DFT results

compound, space group, case, method, remark, result, measured
Ca2NiZn2, Immm, -, DFT-r2SCAN, -, density of states within about 0.2 eV of the Fermi level 0.644 states/eV per atom, -
AgCd2GaO4, Fmm2, -, DFT-PBEsol, -, density of states within about 0.4 eV of the Fermi level 0.267 states/eV per atom, -
Ca2PN3, Cmce, -, DFT-PBEsol, -, median energy of the optical transitions 7.344 eV, -
Cd3MnS3Se, Amm2, -, MACE-MPA-0+D3(BJ) (machine-learned potential), -, shear modulus (Hill average) 12.00 GPa; Young's modulus (Hill average) 33.48 GPa; Poisson's ratio (Hill average) 0.395; longitudinal speed of sound in a polycrystal 3.833 km/s; transverse speed of sound in a polycrystal 1.596 km/s; elastic Debye temperature 183.8 K, -
Hg2Zn6SeSTe6, Cm, -, DFT-HSE06, -, calculated smallest direct gap 1.016 eV, -
MoCl3, Pm-3m, P = 0.5 GPa, DFT-r2SCAN, -, volume 27.0 Å³ per atom, MoCl3 (C2/c) at ambient pressure: volume 22.32 Å³/atom (diffraction)
Pb3Hg5S7Se, P3m1, -, SG4, -, volume 28.9 Å³ per atom, -
NbW3S7Se, P3m1, -, optB88-vdW, doubtful: it includes the strain energy of another functional's geometry, formation energy -1.01 eV per atom, -
Hf2CoPd9, P4/mmm, -, DFT-PBEsol, -, density of states within about 0.4 eV of the Fermi level 0.705 states/eV per atom; spin polarisation near the Fermi level -41.36 %; largest spin moment on one atom 2.123 μB, -
ZrTiFe2Ir2In2, P-4m2, -, PET-OMat-S (machine-learned potential), -, volume 15.9 Å³ per atom, -
SbAgSe2, R-3m, -, DFT-PBEsol, -, formation energy -0.19 eV per atom, "SbAgSe2 (Fm-3m): formation enthalpy -91 kJ/mol (298 K, EMF)"
Ti3Sn, Cmcm, ε_biax = -1.5% in the (001) plane, AM05, -, "density of states within about 0.2 eV of the Fermi level 0.935 states/eV per atom; energy relative to the unstrained cell 6.731 meV/atom; mean in-plane stress, positive in tension -3.947 GPa", -
Al7P2As3Bi2, R3m, -, AM05, doubtful: it includes the strain energy of another functional's geometry, formation energy -0.22 eV per atom, -
C6H5ClN2, P-1, -, DD-RSH-CAM, -, calculated band gap 5.37 eV, -
Y4Sb3Bi, Cmmm, -, rMS-RPBEl, -, density of states within about 0.4 eV of the Fermi level 0.137 states/eV per atom, -
Cr2Fe, Cmcm, -, MVS, -, density of states within about 0.2 eV of the Fermi level 0.861 states/eV per atom; spin polarisation near the Fermi level 39.13 %; largest spin moment on one atom 2.529 μB, -